Simulation summary

When CsAu2Cl3 in Cmcm is calculated with DFT-PBE, the conduction-band effective mass is 0.70 m_0.

As measured, ScN (rock-salt, Fm-3m) has a smallest direct gap of 2.1 eV. When layered hexagonal ScN is calculated with B3LYP, the calculated lowest direct band-gap energy E_dir is 2.709 eV.

When Ga₂ScBN₄ in P3m1, trigonal (in the unit cell of Ga₂AlBN₄) is calculated with r2SCAN+rVV10, the mh* (harmonic average over directions) is 0.646 m_0.

We ran DFT-PBEsol on cesium chromium bromide (CsCrBr₃) in C2/m, monoclinic and found that its largest atomic spin magnetic moment is 3.609 μ_B.

We ran PET-MAD-S 1.6 (machine-learned potential) on Nb3WO8 in Immm (at 10 GPa) and found that its average volume per atom is 11 Å3/atom.

We ran HSE06@PBE on Li4PbSe2I2 in P4/mmm (+3.6% uniaxial strain along [100], other dimensions held) and found that its calculated lowest direct band-gap energy E_dir is 1.364 eV.

We ran PBE+D3(BJ) on tungsten molybdenum sulfide (WMoS₄) in R3m, rhombohedral (+1% strain applied along the [112̄0] axis) and found that its average volume per atom is 17 Å3/atom.

When K3Ni2Nb3O12 in P31m is calculated with PBE+U, the formation energy per atom is -2.2 eV atom⁻¹.

When Y (P63/mmc) at ambient pressure is measured, the volume is 33.79 Å³/atom (diffraction). When hcp Y in P6₃/mmc, hexagonal (at a pressure of 2 GPa) is calculated with PET-MAD-S 1.6 (machine-learned potential), the average volume per atom is 32 Å3/atom.

Experiment gives CaAl2 (Fd-3m) at ambient pressure a volume of 21.49 Å³/atom (diffraction). We ran DFT-PBEsol on C15 CaAl2 in Fd-3m (at 0.5 GPa) and found that its average volume per atom is 21 Å3/atom.

When strontium ruthenium arsenide (SrRu₂As₂) in I4/mmm, tetragonal (-2% strain applied along the [100] axis) is calculated with DFT-PBEsol (remark: without LO-TO splitting), the highest-frequency Γ mode without LO–TO splitting is 288 cm⁻¹.

When titanium chromium nitride (Ti₂CrN₃) in Immm, orthorhombic (under biaxial strain of -1.6% in the (001) plane) is calculated with DFT-PBEsol, the average volume per atom is 9 Å3/atom.

We ran DFT-PBE on HfSnGeSiO₈ in P1̄, triclinic and found that its calculated Eg is 2.3 eV.

We ran DFT-HSE06 on Bi₂Sb₂S₃Te₃ in R3m, rhombohedral (under biaxial strain of +2% in the (001) plane) (remark: doubtful: the step to a band edge, which was taken from another method's bands, may not hold here) and found that its calculated lowest direct band-gap energy E_dir is 0.478 eV.

We ran SevenNet-l3i5 (machine-learned potential) on Cs2SnGeBr6 in P4/m (+1.6% biaxial strain in the (100) plane) and found that its average volume per atom is 39 Å3/atom.

When the Rh-Cu-Al compound RhCuAl₂ in P4/mmm, tetragonal is calculated with DFT-PBE, the near-Fermi-level density of states (DOS, window half-width ≈ 0.2 eV) is 0.308 states/eV per atom, the Fermi velocity averaged over the Fermi surface is 6.988 10⁵ m/s, the Voigt–Reuss–Hill shear modulus is 63.23 GPa, the Hill-averaged Young's modulus is 166.2 GPa, the elastic constant C11 is 200.7 GPa and the elastic constant C12 is 120.3 GPa.